First-principles data

In experiments on MgFe2O4 (P4122), the volume is 9.98 Å³/atom (diffraction). With r²SCAN, we obtain for MgFe2O4 in Imma a volume per atom of 10.4 Å^3/atom.
With r²SCAN, we obtain for GdHS in P6_3/mmc a volume per atom of 15.7 Å^3/atom.
With r²SCAN, we obtain for Mn2Ni2Zn in Imm2 a volume per atom of 12.6 Å^3/atom.
With r²SCAN, we obtain for ordered Ba0.5Sr0.5F2 in I4_1/amd a volume per atom of 17.9 Å^3/atom.